Calculated properties

formula; space group; case; theory; remark; volume [Å³ per atom]; measured
V2TiTa2C5; R3m; -; GGA-PBEsol; -; 9.9; -
ordered Sc0.2Al0.8N; Immm, #71; (001)-plane biaxial strain: -3.6%; GGA-PBEsol; -; 8.4; -
ordered GeS0.75Se0.25; Pmm2, #25; -; rev-vdW-DF2; -; 20.9; -
YGaN2; C2/m; -; r²SCAN; -; 12.5; -
Ti8Ru3Cu5; P4mm, #99; -; GGA-PBEsol; -; 14.0; -
YCoMn; Pmma, #51; -; PET-OMat-S (machine-learned potential); -; 17.5; -
NiWSb2; P63/mmc; -; GGA-PBEsol; -; 18.4; -
ordered GeS0.5Te0.5; R3m, #160; (0001)-plane biaxial strain: +1.5%; optB86b-vdW; -; 24.1; -
PtCu6Al7; P2/m, #10; -; GGA-PBEsol; -; 13.2; -
ZnTa2O6; C2; -; GGA-PBEsol; -; 12.4; ZnTa2O6 (Pbcn): volume = 11.32 Å³/atom (diffraction)
Cu2SnSiP4; I-4, #82; -; GGA-PBEsol; -; 19.0; -
Sr3CuIrO6; C2/c; -; GGA-PBEsol; -; 13.6; volume = 13.74 Å³/atom (diffraction)
As4Se3; R-3m, #166; -; rev-vdW-DF2; -; 22.7; -
octafluoronaphthalene (C10F8); -; under 0.5 GPa pressure; r2SCAN+D4; -; 11.5; C10F8 (P21/c) at ambient pressure: volume = 11.76 Å³/atom (100 K, diffraction)
Ni2RhAl3; P3m1; -; r²SCAN; -; 13.1; -
Y2CuAl; P4/mmm, #123; -; LDA; -; 20.7; -
Sr2Cd2As3; C2/m, #12; -; GGA-PBEsol; -; 25.6; -
NbCo4Al3; P4/mmm; -; GGA-PBEsol; -; 11.8; -
ZrCoNi6; P4/mmm, #123; -; HSE; -; 12.1; -
In2Al2As3Sb; Fmm2, #42; -; r²SCAN; -; 27.0; -
CuIn2S4; P63mc; -; rev-vdW-DF2; -; 22.4; -
C2H6Se6; P21/c, #14; [010] axis strained uniaxially by -0.5%; rVV10; -; 18.3; -
KCNS; Pbcm; -; LDA; -; 18.6; volume = 20.93 Å³/atom (diffraction)
Li4BiMn3O8; R-3m, #166; -; PBE+U; -; 10.7; -
RhPt2Cu4Ni; I4/mmm, #139; (001)-plane biaxial strain: -1.5%; r2SCAN+SOC; -; 12.6; -
LiBSe2; I-42d; -0.5% uniaxial strain along [001]; GGA-PBEsol; -; 17.4; -
YMn3Ga9; C2/m, #12; [001] axis strained uniaxially by -1.5%; GGA-PBEsol; -; 15.0; -
SrO2; I4/mmm, #139; under 12 GPa pressure; HSE; -; 12.6; SrO2 (I4/mmm) at ambient pressure: volume = 13.76 Å³/atom (diffraction)
AuCuFe2O4; P-6m2, #187; (0001)-plane biaxial strain: +2.4%; PET-OMat-S (machine-learned potential); -; 12.7; -
WVO4; I41md, #109; -; MACE-MPA-0 (machine-learned potential); doubtful: it relaxed to a cell whose proportions differ from the given one's by over 8%; 11.5; -
LiNb13O33; C2/m, #12; -; r²SCAN; -; 14.1; -
Si7C; Pm; at 7.5 GPa; PET-OMat-S (machine-learned potential); -; 16.4; -